HSEsol gives Nb₄VC₂N₃ (space group P6̄m2) a theoretical bandgap of 0.00 eV.
DFT (LDA) predicts that PtNiGe₂Si₂ (space group R3̄m) (+2.4% [0001] uniaxial strain, lateral dimensions fixed) has a theoretical bandgap of 0.00 eV.
DFT-HSE06 gives LiAgAl₂TeSe₃ (space group Cm) a theoretical bandgap of 2.04 eV.
HISS gives Cs₂SnZn₂Te₄ (space group C2/m) a theoretical bandgap of 1.13 eV.
DFT-r2SCAN gives LuSeO₃F (space group P2₁/m) a theoretical bandgap of 4.35 eV.
HSE12 predicts that Mg₂Ga₂O₅ (space group R3m) has a theoretical bandgap of 4.69 eV.
DFT-r2SCAN gives NaLiSnF₆ (space group P312) (with the lattice vectors of NaLiTiF₆) a theoretical bandgap of 6.41 eV.
DFT (LDA) predicts that YAuAgAl (space group F4̄3m) (with the lattice vectors of YAuAgIn) has a theoretical bandgap of 0.00 eV.
DFT (LDA) predicts that Mg2Cd3ZnS6 (space group C222) has a theoretical bandgap of 1.62 eV.
DFT-HSE06 gives LiCa₂AsO (space group P4/mmm) (with the lattice vectors of LiCa₂PO) a theoretical bandgap of 0.98 eV.
DFT-HSE06 predicts that ordered TiPtSi₀.₇₅Ge₀.₂₅ (space group P4̄3m) has a theoretical bandgap of 1.66 eV.
DFT-HSE06 gives TiGa₂Al (space group I4̄m2) a theoretical bandgap of 0.00 eV.
vdW-DF predicts that Ca₂BiSbO₆ (space group R3̄) (with the lattice vectors of Ba₂BiSbO₆) has a theoretical bandgap of 1.63 eV.
r2SCAN+D4 predicts that LiSr₂AgO₄ (space group P4/mmm) has a theoretical bandgap of 1.08 eV.
DFT (LDA) predicts that MgBi₄O₈ (space group P1̄) (+2% equibiaxial strain in (001)) has a theoretical bandgap of 0.37 eV.
HSE12s gives CuPt-ordered Ga₀.₅Al₀.₅As (+0.75% equibiaxial strain in (0001)) a theoretical bandgap of 1.67 eV.
DFT-HSE06 predicts that LaLuScCu₃ (space group I4/mmm) has a theoretical bandgap of 0.00 eV.
LC-ωPBE gives LaYGeMoO₈ (space group I4̄) a theoretical bandgap of 9.73 eV.
DFT-HSE06 gives HfZrSe3Te (space group P3m1) (-1% biaxial strain in the (0001) plane) a theoretical bandgap of 0.00 eV.
DFT-PBEsol gives Ti₃PbB (space group Pm3̄m) (with the lattice vectors of Ti₃GaB) a theoretical bandgap of 0.00 eV.
HSEsol gives hexagonal Ga₂S₃ (+2% equibiaxial strain in (112̄0)) a theoretical bandgap of 2.74 eV. In experiments on unstrained Ga2S3 (monoclinic, Cc), the band gap is 3.05 eV (single crystal, 300 K, thermoreflectance).
N12-SX predicts that PCl₃ (space group P6₃) (pressurized to 1 GPa) has a theoretical bandgap of 5.02 eV.
MGGAC gives MgAg2SnSe4 (space group P-42m) (-3% uniaxial strain along [001]) a theoretical bandgap of 0.87 eV.
DFT (LDA) gives Ti2FeIr2NiAl2 (space group P-4m2) a theoretical bandgap of 0.00 eV.